Calculated properties

As1 In4 N3 (P4̄3m, no. 215), ε = +2.25% along [111], all other strain components zero by r2SCANh (remark: doubtful: the k-mesh, or the interpolation on it, may be too coarse) → calculated band-gap energy 0.3 eV
Co2Ni2GeSi3 (Pm) by DFT-PBE → N(E) within ~0.2 eV of EF 0.391 states/eV per atom
Al2 Ca1 O6 Zr1 (R32, no. 155) by DFT (r2SCAN) → formation enthalpy -3.4 eV per atom
HfZrTiN3 (P3m1), +1% biaxial strain in the (0001) plane by DFT-PBEsol → lattice parameter along the a axis 3.167 Å, unit-cell parameter c 7.576 Å, density ρ 9.071 g/cm³, average nearest-neighbour interatomic distance 2.200 Å, d_min(Hf–first shell) 2.218 Å, largest Hf–ligand distance in the first coordination shell 2.230 Å
chalcopyrite CuInSe₂ (I4̄2d, no. 122) by hybrid DFT (HSE06) (remark: doubtful: the step to a band edge, which was taken from another method's bands, may not hold here) → calculated band-gap energy 0.8 eV; vs experiment: band gap 1.02 eV (chalcopyrite)
As2 Nb1 (I4/mmm, no. 139) by MACE-MPA-0 (machine-learned potential) → Hill shear modulus 88.74 GPa, VRH Young's modulus 226.9 GPa, C11 284.3 GPa, C12 166.5 GPa, C13 87.38 GPa, C33 293.7 GPa
Ba1 O6 Sr1 Ti2 (P4/mmm, no. 123), +1.5% biaxial strain parallel to (100), zero out-of-plane strain by DFT-PBEsol → energy difference ΔE with respect to the unstrained lattice 6.883 meV/atom, average in-plane normal stress (+ tensile, − compressive) 5.989 GPa
Ge3 Si1 (R3m, no. 160), +3.6% shear deformation between [0001] and [112̄0] by GW (G0W0@PBE) → calculated band-gap energy 0.7 eV
Ga1 In1 N2 (R3̄m, no. 166), ε_biax = -1.2% in the (0001) plane by GFN1-xTB (tight binding) → energy difference ΔE with respect to the unstrained lattice 2.319 meV/atom, average in-plane normal stress (+ tensile, − compressive) -2.497 GPa
alpha-WO₃ (P4/ncc, no. 130), uniaxially strained by +1.5% along [110] by DFT-PBEsol → energy difference ΔE with respect to the unstrained lattice 1.424 meV/atom, applied uniaxial stress (σ > 0 for tension) 3.081 GPa
In2NP (Cm) by PET-OMAD-S (machine-learned potential) → average volume per atom 20 Å3/atom
NiAs-type CrSb (P63/mmc), spins ferromagnetic by WC → N(E) within ~0.4 eV of EF 0.580 states/eV per atom, near-EF spin polarization 28.77 %, maximum local spin moment 2.631 μB; vs experiment: CrSb (P63/mmc): ordered moment 2.84 μB (for Cr, 290 K)
Sn2Ge7Pb3 (P3m1) by r2SCAN+rVV10 → N(E) within ~0.4 eV of EF 0.217 states/eV per atom
Mo1 S4 Sn1 (P6̄m2, no. 187) by optB88-vdW (remark: doubtful: it includes the strain energy of another functional's geometry) → formation enthalpy -0.5 eV per atom
6H-SiC (P6₃mc, no. 186), P63mc symmetry prior to optimization by GW (G0W0@PBE) → calculated band-gap energy 2.9 eV; vs experiment: band gap 3.02 eV (6H)
cubic perovskite RbPbCl3 (Pm-3m), at 1 GPa by DFT (r2SCAN) → effective mass of electrons 0.26 m0
Mg1 S3 Zn2 (P3m1, no. 156), ε_biax = +1% in the (0001) plane by DFT (LDA) → lowest Γ-point phonon frequency excluding acoustic modes (imaginary reported as negative) 61.99 cm-1
Ge3 Si5 (P4̄3m, no. 215), ε_biax = -3% in the (110) plane by GFN1-xTB (tight binding) → energy difference ΔE with respect to the unstrained lattice 20.05 meV/atom, average in-plane normal stress (+ tensile, − compressive) -4.685 GPa
rock-salt AgCl (Fm3̄m, no. 225) by HSE06@PBE → calculated band-gap energy 2.3 eV; vs experiment: band gap 3.0 eV
orthorhombic ZnGeN2 (Pna21) by PBE0@PBE → calculated direct gap Eg,dir 3.951 eV; vs experiment: band gap 3.2 eV
beta-Cu2HgI4 (I-42m), +2.4% biaxial strain in the (100) plane, other dimensions held by DFT (r2SCAN) → calculated band-gap energy 0.8 eV; vs experiment: Cu2HgI4 (I-42m): band gap 1.96 eV (film, optical measurement)
Mo2 P4 Ta1 W1 (Pmm2, no. 25), +1.6% biaxial strain parallel to (001), zero out-of-plane strain by RPBE → N(E) within ~0.2 eV of EF 0.405 states/eV per atom, energy difference ΔE with respect to the unstrained lattice 12.52 meV/atom, average in-plane normal stress (+ tensile, − compressive) 7.923 GPa
N4 Nb1 Ta3 (C2/m, no. 12) by DFT (r2SCAN) → average volume per atom 11 Å3/atom
Ge1 La2 Mn2 O9 (C2/m, no. 12) by PBE+U → formation enthalpy -2.7 eV per atom
Chevrel-phase LiMo₆Se₈ (R3̄, no. 148), uniaxially strained by +3% along [11̄00] by GFN1-xTB (tight binding) → N(E) within ~0.4 eV of EF 0.675 states/eV per atom
C16 Zr₂Ni, ε_biax = +3% in the (001) plane by EAM (force field) → energy difference ΔE with respect to the unstrained lattice 13.77 meV/atom, average in-plane normal stress (+ tensile, − compressive) 3.965 GPa
C2 Sb1 V1 (P6₃mc, no. 186) by DFT (LDA) → N(E) within ~0.2 eV of EF 0.559 states/eV per atom
GeSiN2O (Cc), +1.5% biaxial strain in the (001) plane by DFT-PBE (remark: doubtful) → energy difference ΔE with respect to the unstrained lattice 4.328 meV/atom
Co1 Mg1 O2 (R3̄m, no. 166), at 2 gigapascals by hybrid DFT (HSE06) → maximum local spin moment 2.622 μB
O5 Ti3 (C2/m, no. 12), ε_biax = +0.5% in the (100) plane by DFT (r2SCAN) → average volume per atom 11 Å3/atom; vs experiment: unstrained O5 Ti3 (C2/m): volume 10.93 Å³/atom (diffraction)
La1 O1 (Fm3̄m, no. 225), keeping the SmO lattice by DFT-PBEsol → bulk modulus 206 GPa
Ba2Hf2O5S (I4/mmm), -1.5% uniaxial strain along [110] by SevenNet-0 (machine-learned potential) → energy difference ΔE with respect to the unstrained lattice 2.608 meV/atom, applied uniaxial stress (σ > 0 for tension) -3.453 GPa